{"formula": "Ti₃VC₃N", "sg": "R3m", "xc": "HSE06", "density of states within about 0.2 eV of the Fermi level [states/eV per atom]": 0.234}
{"formula": "Zr₆GaZn", "sg": "P6̄m2", "xc": "r2SCAN", "density of states within about 0.2 eV of the Fermi level [states/eV per atom]": 1.002}
{"formula": "Zr3AlC2N2", "sg": "P3m1", "case": "on the lattice of Nb3AlC2N2", "xc": "HSE06", "density of states within about 0.2 eV of the Fermi level [states/eV per atom]": 0.403}
{"formula": "SrMn₂As₂", "sg": "P3̄m1", "expt.": "SrMn2As2 (trigonal CaAl2Si2-type, P-3m1): ordered moment = 3.6 μB (for Mn, neutron diffraction)", "xc": "PBEsol+SOC", "remark": "not the ground state", "density of states within about 0.2 eV of the Fermi level [states/eV per atom]": 0.743, "largest spin moment on one atom [μB]": 2.346, "largest orbital moment on one atom, in size [μB]": 0.020}